## Sc2As2STe5 [R3m]
r2SCAN+rVV10 results
remark: without LO-TO splitting
highest zone-center phonon: 290 cm-1

## ordered TlInBr₀.₅Cl₂.₅ [P1]
PBEsol results
mean electronic relative permittivity: 4.469
long-wavelength refractive index (mean over directions): 2.114

## TaZrTiSe₆ [P3m1], +1.5% isotropic strain within the (0001) plane
HSE06 results
density of states within about 0.2 eV of the Fermi level: 0.309 states/eV per atom

## RuSrTeO₆ [P312], -2.4% uniaxial deformation along [0001], cell otherwise fixed
LDA results
magnetic moment: 0.22 μB/atom

## Fe₄VMg [F-43m], same cell size and shape as MgTiFe₄
SCAN results
remark: doubtful
density of states within about 0.2 eV of the Fermi level: 0.388 states/eV per atom
spin polarisation near the Fermi level: -10.04 %
largest spin moment on one atom: 2.552 μB

## Au₄Ta [C2/m], same cell size and shape as VAu₄
WC results
calculated band gap: 0.00 eV

## Al₃CuNiRu [P4mm]
r2SCAN+rVV10 results
density of states within about 0.2 eV of the Fermi level: 0.367 states/eV per atom
Drude plasma energy (mean over directions): 5.325 eV
Drude plasma energy (in the basal plane): 5.579 eV
Drude plasma energy (along c): 4.777 eV
resistivity times mean free path, ρλ (mean over directions): 10.99 10⁻¹⁶ Ω m²
resistivity times mean free path, ρλ (in the basal plane): 9.923 10⁻¹⁶ Ω m²

## PdTi₆Sb [Pm-3]
PBEsol results
bulk modulus: 138 GPa

## MgZn3S3Te [Pmn21]
PBEsol results
volume: 22.0 Å³/atom

## CdBeO₂ [Pmc2₁]
r²SCAN results
remark: without LO-TO splitting
highest zone-center phonon: 805 cm-1

## Ti₂WTaSi₄ [Pmm2]
MS2 results
calculated band gap: 0.00 eV

## copper monoxide (CuO) [P4₂/mmc]
LDA (VWN) results
density of states within about 0.2 eV of the Fermi level: 0.563 states/eV per atom
mean Fermi velocity: 2.938 10⁵ m/s

## AgAlB4 [Immm]
PBEsol+D3 results
formation energy: 0.24 eV/atom

## ordered Sc₀.₂₅Ga₀.₂₅Al₀.₅N [P3m1], -0.5% [0001] uniaxial strain
r²SCAN results
energy relative to the unstrained cell: 0.282 meV/atom
uniaxial stress, positive in tension: -1.298 GPa

## hcp elemental barium, initial structure: hcp
PBEsol results
volume: 57.7 Å³/atom
measured: Ba (Im-3m): volume 62.50 Å³/atom (5 K, diffraction)

## ordered AlP₀.₄As₀.₂Sb₀.₄ [I-4m2]
r2SCAN+SOC results
volume: 24.3 Å³/atom